{"compound": "Co2FeSi", "space_group": "P42/mmc", "method": "DFT (PBEsol)", "formation energy [eV per atom]": -0.35, "experimental value": "Co2FeSi (Fm-3m): formation enthalpy = -154 kJ/mol (powder, 298 K, high-temperature direct synthesis calorimetry)"}
{"compound": "Sc5PTe4", "space_group": "Immm", "method": "r2SCAN+D3(BJ)", "formation energy [eV per atom]": -1.42}